Simulation summary

orthorhombic ordered In0.75Al0.25As0.5Sb0.5 (Pmm2, #25), +1% [010] uniaxial strain | GAM | volume 32.9 A^3/atom
tetragonal Ba3In2O6 (I4/mmm, #139), +2% [110] uniaxial strain | r2SCAN+D3(BJ) | average electronic part of the relative permittivity 4.284 | polarization-averaged long-wavelength refractive index 2.070
infinite-layer CaFeO2 (P4/mmm, #123), at the lattice parameters of CaCuO2 | HSE06 | largest on-site spin moment 3.511 μB
rhombohedral SrLa2HfO6 (R3, #146) | HSE06 | formation energy -3.43 eV/atom
orthorhombic ordered Sc2Sn0.5Si0.5O2 (Cmmm, #65) | optB86b-vdW | density of electronic states g(E) within roughly 0.4 eV on either side of the Fermi level 0.195 states/eV per atom
BiSbSSe2 (P3m1) | PET-OMAD-S+D3(BJ) (machine-learned potential) | bulk modulus 45 GPa
NbAgCo2Ni2 (Imm2) | PBEsol | E_mix (ref. NbAgCo4 and NbAgNi4, both F-43m) 12.86 meV/atom | νH 0.292 | aggregate compressional wave velocity VP 6.075 km/s | polycrystalline shear wave velocity 3.293 km/s | θD from elastic constants 475.2 K
monoclinic Be2Si2P3Bi (C2, #5) | PBEsol | isotropic shear modulus μ (Hill approximation) 57.46 GPa | Young's modulus E in the Hill approximation 140.1 GPa | νH 0.219 | aggregate compressional wave velocity VP 6.163 km/s | polycrystalline shear wave velocity 3.696 km/s
orthorhombic ordered GaP0.8Sb0.2 (Imm2, #44), ε_biax = +0.5% in the (100) plane | HSE06 | calculated minimum direct energy gap 1.403 eV | energy difference ΔE with respect to the unstrained lattice 0.603 meV/atom | half-trace of the in-plane stress tensor (compression negative) 0.875 GPa
tetragonal BaZn2AgSi (I4mm, #107) | PBEsol | C33 90.80 GPa | C44 39.15 GPa | orientationally averaged unscreened plasma frequency 5.040 eV | intraband plasma frequency ωp (E ∥ ab) 5.014 eV | intraband plasma frequency ωp (E ∥ c) 5.090 eV | orientation-averaged ρλ product 14.29 10⁻¹⁶ Ω m²
tetragonal ordered Hf0.5Ti0.5SiO4 (I-4m2, #119) | PET-OMat-S (machine-learned potential) | mean phonon thermal conductivity κph at a temperature of 300 K 8.238 W m-1 K-1 | lattice thermal conductivity perpendicular to the c axis at room temperature 8.040 W m-1 K-1 | κL,c(300 K) 8.635 W m-1 K-1 | direction-averaged lattice contribution to the thermal conductivity at room temperature with every element isotopically pure 8.283 W m-1 K-1
Mg2CdZnSe3S (Amm2) | OFR2 | volume 24.6 A^3/atom
ZnSc2In (Pmmm) | HSE12s | calculated energy band gap 0.00 eV
triclinic ordered W0.5Mo0.5Se0.25S1.75 (P1, #1) | GFN1-xTB (tight binding) (remark: doubtful: it relaxed to a cell whose proportions differ from the given one's by over 8%) | volume 17.4 A^3/atom
tetragonal VIr2Rh (P4/mmm, #123) | r2SCAN | density of electronic states g(E) within roughly 0.2 eV on either side of the Fermi level 0.479 states/eV per atom | average Fermi velocity 5.305 10⁵ m/s
rhombohedral ordered GaP0.25As0.5Sb0.25 (R3m, #160) | MACE-MPA-0 (machine-learned potential) | isotropic shear modulus μ (Hill approximation) 30.69 GPa | Young's modulus E in the Hill approximation 78.53 GPa | C11 103.2 GPa | C12 36.79 GPa | C13 33.21 GPa | C33 122.5 GPa
CaIr2As2 (I4/mmm) | HSE06 | volume 18.9 A^3/atom
tetragonal IrRh2Al3 (P4/mmm, #123) | AM05+SOC | formation energy -1.03 eV/atom
monoclinic ordered CdGe0.5Sn1.5Se3 (C2/m, #12) | HISS | calculated energy band gap 0.00 eV
rhombohedral In5N3P2 (R3m, #160) | HISS | volume 18.7 A^3/atom
tetragonal CaRu2GeAs (I4mm, #107) | r2SCAN | volume 18.0 A^3/atom
zinc-blende ZnS (F-43m), +1.6% biaxial strain in the (110) plane | PBEsol | volume 19.6 A^3/atom; vs measured: unstrained ZnS (F-43m): volume 20.51 Å³/atom (diffraction)
trigonal CaAu2AgZn2 (P-3m1, #164), ε_biax = -1% in the (0001) plane | MACE-MPA-0 (machine-learned potential) | volume 19.7 A^3/atom
monoclinic SrSnS3 (C2/m, #12) | PBEsol | hole effective mass (harmonic mean over directions) 0.603 m_e